Bi2La4O9 (space group P1, no. 1) / r2SCAN / D_calc: 6.22 g/cm3 / energy relative to the most stable decomposition products: 96 meV atom⁻¹ / cohesive energy (E_coh): 5.88 eV atom⁻¹
angelellite (Fe4O3(AsO4)2) (space group P-1), neutral O vacancy, O-rich / r2SCAN+U / defect formation energy: 2.42 eV
Ca2PdIn3 (space group Cm), (31-2) surface / r2SCAN / γ_surf: 0.79 J m⁻²
Cd2CaP2 (space group P-3m1, no. 164) / HSE06 / calculated E_g: 1.60 eV [expt.: band gap 1.58 eV (powder, photoluminescence)]
α-NaAlO2 (space group R-3m) / r2SCAN+rVV10 / modulus of rigidity (G): 110 GPa / tensile modulus: 267 GPa
D022 Ga3Nb (1 1 2) / r2SCAN / work function φ: 4.27 eV
AgSbTe (space group C2/m, no. 12) / r2SCAN+rVV10 / E_f: -0.03 eV atom⁻¹
Ti3SnO8 (space group Immm) / r2SCAN / calculated minimum direct band gap: 2.21 eV
ScSbSe (space group P4/nmm, no. 129) / r2SCAN / E_f: -1.24 eV atom⁻¹
ZrCuLiTe3 (space group C2/m, no. 12) / r2SCAN / D_calc: 5.61 g/cm3 / energy relative to the most stable decomposition products: 27 meV atom⁻¹ / cohesive energy (E_coh): 3.83 eV atom⁻¹
Sc3Ru3BP2 (space group P-62m) / r2SCAN / D_calc: 6.69 g/cm3 / energy relative to the most stable decomposition products: -54 meV atom⁻¹ / cohesive energy (E_coh): 6.03 eV atom⁻¹ / Fermi-level density of states: 0.19 per eV per atom
chalcopyrite copper aluminum ditelluride, antimony at the tellurium position / r2SCAN, against HSE06's band edges / depth of the defect's deepest level from the nearer band edge: 0.17 eV / depth of the impurity acceptor level above the top of the valence band: 0.17 eV